| crystal | space group | case | functional | remark | result | experiment |
|---|---|---|---|---|---|---|
| KIn2Ga2 (100) surface | I4/mmm | 6.9 Å film | DFT (r2SCAN) | - | calculated energy band gap 0.00 eV | - |
| MnFeTe2 | P-3m1 | - | PET-OMat-S (machine-learned potential) | - | atomic volume 19.4 Å^3/atom | - |
| IrSnO4 | Cmmm | (100) surface, 13.3 Å film | SevenNet-l3i5 (machine-learned potential) | - | E_surf 1.33 J m⁻² | - |
| Pb4SSe2Te | C2/m | - | DFT-PBEsol | - | frequency of the lowest Γ-point optical mode (negative values denote imaginary frequencies) 30.66 cm-1 | - |
| fcc titanium | - | - | DFT-PBEsol | - | density of electronic states g(E) within roughly 0.2 eV on either side of the Fermi level 1.653 states/eV per atom; mean Fermi speed 3.555 10⁵ m/s | - |
| hexagonal gallium nitride | - | - | DFT-PBE | - | a 3.218 Å; lattice constant c 5.242 Å; calculated density 5.916 g/cm3; ⟨dNN⟩ 1.967 Å; shortest interatomic distance d_min 1.967 Å | a = 3.19, c = 5.189 Å, density 6.1 g/cm³ (298 K) |
| CeIr3 | R-3m | - | DFT (LDA) | - | atomic volume 17.3 Å^3/atom | volume 17.65 Å³/atom (diffraction) |
| ordered Mg0.4Zn0.6S (11-20) surface | R3m | 5.8 Å film | DFT-PBEsol | - | E_vac − E_CBM 3.29 eV | - |
| ordered Ge0.5Si2.5N4 | I-4 | neutral N interstitial, 28-atom cell, from the pure elements | RPBE | doubtful: it includes the strain energy of another functional's geometry | formation energy 4.51 eV | - |
| B2 cobalt aluminide | Pm-3m | - | revPBE | - | density of electronic states g(E) within roughly 0.2 eV on either side of the Fermi level 0.402 states/eV per atom; mean Fermi speed 2.893 10⁵ m/s | - |
| titanium dioxide-II | - | neutral Ti vacancy defect, 24-atom cell | DFT (r2SCAN) | - | net magnetic moment of the simulation cell (spin only) 4 Bohr magnetons; largest local magnetic moment (spin contribution) 0.717 Bohr magnetons | - |
| HfZrTiN3 | P3m1 | - | optB88-vdW | - | density of electronic states g(E) within roughly 0.2 eV on either side of the Fermi level 0.352 states/eV per atom | - |
| MgSiAs2 (magnesium silicon arsenide) | Pna2_1 | (010) face, 12.6 Å film | DFT-PBEsol | - | ionization energy 5.34 eV | - |
| NbC | I4/mmm | Ta substituting for Nb, under -0.8% of biaxial strain in the (001) plane, 1 in 16 | SevenNet-l3i5 (machine-learned potential) | - | energy of substitution -0.26 eV | - |
| VSn2S3Se3 | Cm | sheet, 1 layer | PBE+D3(BJ) | - | ⟨dNN⟩ 2.495 Å; vertical distance between the top and bottom atoms 3.198 Å; a 3.593 Å; cell parameter along the b axis 19.43 Å | - |
| Mn2PdNi (110) surface | P4/mmm | 6.1 Å film | vdW-DF-C09 | doubtful: it includes the strain energy of another functional's geometry | E_surf 2.29 J m⁻² | - |
| ZrTi2SnTe8 | P2/m | sheet, 3 layers | DFT (LDA) | - | density of electronic states g(E) within roughly 0.2 eV on either side of the Fermi level 0.485 states/eV per atom | - |
| hexagonal close-packed iridium | - | neutral Ir interstitial, 36-atom cell, from the pure elements | DFT (r2SCAN) | - | formation energy 9.67 eV | - |
| Ag2CuSn | P21/m | (010) surface, 9.1 Å film | DFT (LDA) | doubtful: it includes the strain energy of another functional's geometry | E_surf 1.14 J m⁻² | - |
| Zn2Cd3S4Te | I-4m2 | neutral Cd vacancy defect (next to 4 S), 30-atom cell | DFT-PBEsol | - | calculated max. energy gap near EF 1.135 eV; calculated energy separation between the highest filled and lowest empty states 0.000 eV | - |
| MgTe (magnesium telluride) | - | (10-10) film, about 12 Å thick, with Se for the outermost Te | LAK | - | E_vac − E_CBM 3.01 eV | - |
| monoclinic copper germanium sulfide | - | - | PET-OMAD-S (machine-learned potential) | - | heat of formation -0.37 eV atom⁻¹ | formation enthalpy -214 kJ/mol (by electromotive force measurements) |
| hexagonal pentatitanium trisilicide | - | neutral Si antisite on the Ti site (8-fold site), 32-atom cell, Si-rich | DFT (r2SCAN) | doubtful: it includes the strain energy of another functional's geometry | formation energy 0.47 eV | - |
| TaMoO4 | P-6m2 | Ga at the Mo position, 1 in 4 | r²SCAN+rVV10 | doubtful | density of electronic states g(E) within roughly 0.4 eV on either side of the Fermi level 0.474 states/eV per atom | - |
| Si5Ge3 | P-43m | - | DFT-PBE | - | atomic volume 21.7 Å^3/atom | - |
| ordered W0.5Mo0.5S2 | R3m | neutral W vacancy defect, 24-atom cell | hybrid DFT (HSE06) | - | largest local magnetic moment (spin contribution) 0.000 Bohr magnetons | - |
| Cs3KAg2SbBi | Pm | - | DFT-PBE | - | avg. distance from K to its 15 NNs 4.241 Å; avg. distance from Cs to its 15 NNs 4.217 Å | - |
| w-boron nitride (11-20) surface | - | 8.9 Å film | GLLB-SC | - | calculated energy band gap 6.61 eV | bulk BN (hexagonal, P63/mmc): band gap 5.9 eV |
| MgSiO3 (magnesium metasilicate) | C2/m | (100) face, 20.7 Å film | DFT-PBEsol | - | E_surf 1.13 J m⁻² | - |
| SrFe2As2 (Sr-122) | I4/mmm | (101) face, 3.7 Å film | DFT-PBE | doubtful | ionization energy 4.47 eV | - |
| RhIr3O8 | P2/m | neutral Ir vacancy (site 1 of 2), 24-atom cell | DFT-PBE | - | density of electronic states g(E) within roughly 0.4 eV on either side of the Fermi level 0.569 states/eV per atom | - |
| Sn2Ge2Se2TeS | Pm | - | optB88-vdW | - | heat of formation -0.34 eV atom⁻¹ | - |